Simulation summary

Calculations on AlGa₂ScO₆ (R3) (biaxially strained by -2.25% in the (0001) plane) with MS2 yield an electron band mass of 0.38 mₑ.

With DFT (LDA), we obtain for Zn₂HgSeTe₂ (I-4m2) (remark: doubtful: the gap is so narrow that the bands may be inverted) a harmonic mean of the directional hole effective masses of 0.062 mₑ.

With DFT-PBEsol, we obtain for AlCuPt (P3m1) a ρ_calc of 11.43 g/cm3, an average distance from each atom to its closest neighbor of 2.546 Å, a cell length a of 2.804 Å, a lattice constant c of 6.095 Å and a mean distance d_avg of the 12 nearest atoms from the Pt site of 2.718 Å.

With HSE06@PBE, we obtain for a 2D slab of Sn₂SeTe (remark: doubtful: the k-points may have missed a band edge, or a crossing of bands) a calculated minimum direct band gap of 1.158 eV.

With DFT-PBE, we obtain for Ga₃B₂P₃Sb₂ (R3m) a mean atomic volume of 20.0 A^3/atom.

Calculations on GaBaLiP₂ (I-4m2) with GW (G₀W₀@PBE) yield a calculated minimum direct band gap of 1.009 eV.

With HSE06@PBE, we obtain for 2H-molybdenum(IV) telluride (+2% axial strain in the [11-20] direction) a calculated minimum direct band gap of 1.329 eV. Experimentally, MoTe2 (P63/mmc) has a smallest direct gap of 1.06 eV (roughly, as the A exciton's energy, at an unstated temperature, by spectroscopic ellipsometry, on exfoliated multilayer flakes).

Calculations on Ga₃In₂Sc₃ (P-6m2) with revPBE yield a density of states within about 0.2 eV of the Fermi energy of 0.813 states/eV per atom.